{"compound": "lithium fluoride LiF", "method": "optB86b-vdW", "bulk modulus [GPa]": 70, "experiment": "bulk modulus = 67 GPa (cubic, polycrystal, 293 K)"}
{"compound": "HoPO4", "space_group": "#141", "method": "r2SCAN+D3", "bulk modulus [GPa]": 164, "experiment": "bulk modulus = 152 GPa (zircon, single crystal, 300 K, high-pressure single-crystal XRD)"}
{"compound": "rhombohedral As", "method": "LAK", "remark": "it relaxed far from the starting structure", "bulk modulus [GPa]": 22, "experiment": "bulk modulus = 41.2 GPa (single crystal, single-crystal X-ray diffraction in helium at room temperature)"}
{"compound": "CaIrO3", "space_group": "Cmcm", "method": "r2SCAN+D4", "bulk modulus [GPa]": 183, "experiment": "bulk modulus = 180.2 GPa (powder, in situ x-ray diffraction under pressure)"}